Task: estimate the r2SCAN meta-GGA result for SrInP (P4/nmm, tetragonal).
Answer: net magnetic moment μ 0.00 μ_B/atom

Q: What does r2SCAN+rVV10 give for the (100) surface of MnRh3 (Pm-3m)?
A: The specific surface energy is 2.80 J m⁻².

Q: What does a search for surface states (r2SCAN) give for Sr3Ge2B6O16 (P-1, triclinic)?
A: The calculated energy depth to which empty surface states extend into the bandgap is 0.00 eV, the calculated extent of occupied surface states into the band gap is 0.49 eV and the calculated energy range of the band gap covered by surface states is 0.49 eV.

Task: estimate the r2SCAN+rVV10 result for wurtzite GaN (P63mc).
Answer: m*_DOS,e 0.19 m₀, valence-band DOS effective mass 2.39 m₀, smallest vertical gap to the next band up among states near the conduction band edge 2.41 eV, electron effective mass in the lightest direction 0.18 m₀, electron effective mass in the heaviest direction 0.20 m₀ and energy separation between the CBM and the opposite-spin conduction band edge 0.00 eV
Measurements on it find an electron mass of 0.2 m_e (wurtzite, 300 K).

Task: estimate the G₀W₀@r2SCAN, before the exciton result for K2SO3 (P-3m1).
Answer: calculated G0W0 band gap without excitonic effects 8.31 eV

Q: What does HSE06 hybrid DFT give for Zr3SiO8 (I-42m)?
A: The calculated E_gap is 5.70 eV.

Task: estimate the HSE06 hybrid DFT result for Ca6SnO8 (Fm-3m, cubic).
Answer: calculated smallest direct gap 4.92 eV

Q: What does r2SCAN meta-GGA give for La4FeSi5O18 (Pm, monoclinic) (remark: the magnetic order is undecided)?
A: The net magnetic moment μ is 0.14 μ_B/atom.

Task: estimate the HSE06 hybrid DFT result for ZnGa2GeN4 (Pmn2_1, orthorhombic).
Answer: calculated smallest direct gap 3.23 eV and calculated band-gap energy (incl. SOC) 3.22 eV
Experiment gives ZnGa2GeN4 (alloy, P63mc) a band gap of 3.02 eV.

Q: What does r2SCAN meta-GGA give for FeCo3Ni3 (R3m, rhombohedral)?
A: The atomic volume is 10.8 A^3/atom.

Q: What does r2SCAN+rVV10 give for a (110)-oriented surface of AgHg2BS4 (I-4, tetragonal)?
A: The specific surface energy is 0.58 J m⁻².

Task: estimate the r2SCAN meta-GGA result for BaSrZnWO6 (F-43m).
Answer: density 7.28 g/cc, energy relative to competing phases 13 meV atom⁻¹ and E_coh per atom 5.71 eV/atom

Q: What does HSE06 hybrid DFT give for Sr24Hf5SnO36 (P-3, trigonal)?
A: The calculated band-gap energy (incl. SOC) is 5.19 eV.

Task: estimate the r2SCAN+rVV10 result for a (110)-oriented surface of LaPd2Al2 (P4/nmm, tetragonal).
Answer: specific surface energy 1.58 J m⁻²

Q: What does r2SCAN meta-GGA give for interstitial B in Ta5Al3C (P63/mcm)?
A: The B–host binding energy for a single guest atom is -1.58 eV, the relaxation volume Ω_rel of an interstitial boron atom is 7.5 Å^3 and the total magnetic moment of the cell with one extra B atom relative to the pristine cell is 0.00 μB.

Q: What does the study of doping limits (r2SCAN, against HSE06's band edges) give for K2GeSe3 (P-1, triclinic)?
A: The n-type dopability limit below the conduction-band minimum (CBM) is 0.37 eV.

Task: estimate the r2SCAN meta-GGA result for LaB3O6 (C2/c, monoclinic).
Answer: B_0 128 GPa

Q: What does r2SCANh give for Mg31NbC48 (Cm, monoclinic) (remark: the magnetic order is undecided)?
A: The highest magnetic moment on any atom is 0.38 μB and the μ_0M is 0.01 T.

Task: estimate the HSE06 hybrid DFT result for Pb3TeSe2 (P-3m1).
Answer: calculated E_gap 0.89 eV

Task: estimate the r2SCAN+rVV10 result for carbon at an interstitial site (C_i) in ordered Hg0.75Cd0.25Te (P-43m, cubic) (remark: with the framework broken).
Answer: C–host binding energy for a single guest atom -4.82 eV

Task: estimate the r2SCAN+U result for Sr5Mn5O13 (P4/m, tetragonal).
Answer: B_0 134 GPa

Task: estimate the r2SCAN+rVV10 result for La2Hf3O9 (C2/m).
Answer: atomic volume 14.4 A^3/atom

Task: estimate the band alignment in G0W0 (on r2SCAN's bands) result for the (100) surface of NaHoHf2O6 (Imm2) (remark: a learned potential puts a cut that couldn't be used 0.17 J/m² lower; the crystal distorts in a learned potential; 4f levels left out).
Answer: ionisation energy of the most stable surface (G₀W₀) 8.06 eV and depth of the G0W0 conduction band minimum below the vacuum level at the most stable surface 1.35 eV

Q: What does r2SCANh give for ordered CuMg14In0.5Al0.5O16 (Cmmm, orthorhombic)?
A: The calculated band-gap energy (incl. SOC) is 1.81 eV, the density is 4.04 g/cc and the energy relative to competing phases is 59 meV atom⁻¹.